Calculated properties

In experiments on C (Fd-3m), the volume is 5.67 Å³/atom (293 K, diffraction). At the PBE level, 4H diamond (carbon) [No. 194] shows a V/N of 5.7 Å³/atom.
According to GFN1-xTB (tight binding), SnSi4C3Ge2 [No. 160] (at a pressure of 2 GPa) has a V/N of 15.6 Å³/atom.
At the PBEsol level, B11 TiAg [No. 129] (uniaxial [100] strain of +1.5%) (remark: without LO-TO splitting) shows an ω_max(Γ) of 301 cm-1.
According to PBEsol, Si3C2Ge [No. 8] (at a pressure of 3 GPa) has a V/N of 12.8 Å³/atom.
According to PBEsol, Nb2CIn MAX phase [P63/mmc] (remark: without LO-TO splitting) has an ω_max(Γ) of 651 cm-1.
According to PET-OMAD-S (machine-learned potential), SrCaCd4As4 [No. 12] has a bulk modulus B0 of 51 GPa.
According to PBE, Sn2SSe [No. 166] has a lowest ω_opt(Γ) (< 0 if imaginary) of -46.53 cm-1.
At the rev-vdW-DF2 level, PtMoTe4 [No. 187] (+1% (0001) biaxial strain) shows a V/N of 25.7 Å³/atom.
According to PBE, SiGe [P-6m2] (+1.6% uniaxial strain along [11-20]) has a V/N of 22.2 Å³/atom.
At the PET-MAD-S 1.6 (machine-learned potential) level, scheelite-type CaMoO4 [I41/a] (-0.5% biaxial strain in the (001) plane) shows a strain energy per atom of 0.362 meV/atom and an average in-plane stress (tensile positive) of -0.897 GPa.
At the LDA level, a sheet of PbO (-1% biaxial strain in its plane) shows an ionization energy of 5.08 eV.
As measured, CO2 (solid, Pa-3) has a density of 1530 kg/m³ (194 K). According to r2SCAN, carbon dioxide [No. 181] has a crystallographic density Dx of 3.017 g/cc, a mean NN distance of 1.387 angstrom, a lattice parameter a of 4.255 angstrom, a lattice constant c of 4.635 angstrom and an average distance from the C site to its 4 nearest neighbors of 1.387 angstrom.
At the PET-OMAD-S (machine-learned potential) level, InGaAlAs3 [No. 44] (+1.5% (100) biaxial strain) shows a V/N of 25.0 Å³/atom.
Measurements on ScMn6Ge6 (P6/mmm) find an ordered moment of 2.12 μB (for Mn, 1.5 K, neutron powder diffraction). At the PBE level, ScMn6Ge6 [No. 191] shows a density of electronic states g(E) within roughly 0.4 eV on either side of the Fermi level of 0.533 states/eV per atom, a spin polarization ratio near the Fermi energy of 7.05 % and a maximum site-projected spin moment of 2.056 μB.
At the PET-OMat-S (machine-learned potential) level, Ba2ZrPbO6 [No. 225] (+1.5% (111) biaxial strain) shows a V/N of 16.1 Å³/atom.
According to SevenNet-0 (machine-learned potential), Sn2GeSi [No. 25] (remark: doubtful: it relaxed to a cell whose proportions differ from the given one's by over 8%) has a lowest ω_opt(Γ) (< 0 if imaginary) of 69.44 cm-1.